First-principles data

H8PNF2 (F-43m) was studied in HSE, where its computed energy gap equals 7.65 eV.
Within r²SCAN+D3(BJ), rhombohedral Hf3S2SeTe3 (R3) ((0001)-plane biaxial strain: -2%) is found to have a computed energy gap of 0.00 eV.
tetragonal ZnNa2SiS4 (I-4) was studied in HSE, where its computed energy gap equals 4.44 eV.
Within HSE, monoclinic Ba4Se2BrCl3 (Cm) (lattice fixed to that of Sr4Se2BrCl3) is found to have a computed energy gap of 3.87 eV.
rhombohedral HgCaBr2 (R-3m) was studied in AM05, where its computed energy gap equals 3.28 eV.
Within r²SCAN+D3(BJ)-ATM, tetragonal Na2TeO4 (I-42m) is found to have a computed energy gap of 3.47 eV.
orthorhombic Cs5ClI4 (Immm) was studied in revTPSS, where its computed energy gap equals 4.38 eV.
monoclinic Ag2PdNiO4 (P2/m) was studied in HSE, where its computed energy gap equals 1.44 eV.
NbMoSi4C6 (Pmm2) was studied in HSE, where its computed energy gap equals 0.00 eV.
Within PBE0, monoclinic Al2O3 (C2/m) is found to have a computed energy gap of 7.28 eV. Measurements on Al2O3 (α (corundum), R-3c) find a band gap of 9.0 eV (approximate value).
rhombohedral SrLi4Sb2 (R-3m) was studied in DD-r²SCANH, where its computed energy gap equals 1.52 eV.
rhombohedral BiTaNa2O6 (R3) ((0001)-plane biaxial strain: -1.6%) was studied in HSE, where its computed energy gap equals 2.91 eV.
Within B1WC, rock salt CaTe (Fm-3m) is found to have a computed energy gap of 2.41 eV. Experiment gives it an optical gap of 4.1 eV.
F (I4/m) was studied in HSE06+D3 (remark: doubtful: two programs disagree under rVV10), where its computed energy gap equals 6.59 eV.
Within r²SCAN, TiFeB2 (Amm2) is found to have a computed energy gap of 0.00 eV.
tetragonal GaAl2Ni2V (I4/mmm) was studied in r²SCAN, where its computed energy gap equals 0.00 eV.